Simulation summary

Calculations on the lithium lutetium tantalum nitride LiLuTaN3 (C2, monoclinic) with HSE06 yield a calculated minimum direct band gap of 2.39 eV, a crystal density of 9.71 g/cc and an energy above the convex hull of competing phases of 42 meV per atom.

With HSE06, we obtain for the strontium cadmium oxide SrCd3O4 (Cmmm, orthorhombic) a net magnetization of 0.0 μB per atom.

With r²SCAN, for the best-conducting or the mean polarisation, we obtain for the hafnium gallium carbide Hf4GaC2 (Cmcm, orthorhombic) (remark: above a zero of ε1 at 1.49 eV that is too damped to count) a lowest plasmon energy for the electric field along the most conductive direction or averaged over directions of 19.45 eV.

Measurements on LaNbO4 (C2/c) find a volume of 13.95 Å³/atom (diffraction). With r²SCAN, we obtain for monoclinic LaNbO4 an average volume per atom of 14 Å3/atom.

Calculations on CoO6Sr2Te (P21/c, monoclinic) with r²SCAN+U, averaged at 300 K yield a mean hole effective mass m_h* of 2.93 m_0.

Calculations on the (0001) facet of Rh3InBi2 intermetallic (P-6c2, hexagonal) with r²SCAN+rVV10 yield a surface formation energy of 1.2 J/m².

Calculations on Ti2Zn3Al3 intermetallic (Pmmm, orthorhombic) with r²SCAN yield an average volume per atom of 15 Å3/atom.

Calculations on the magnesium nickel hydride MgNi4H5 (I4/m, tetragonal) with r²SCAN yield a ΔE_f of -0.1 eV atom⁻¹.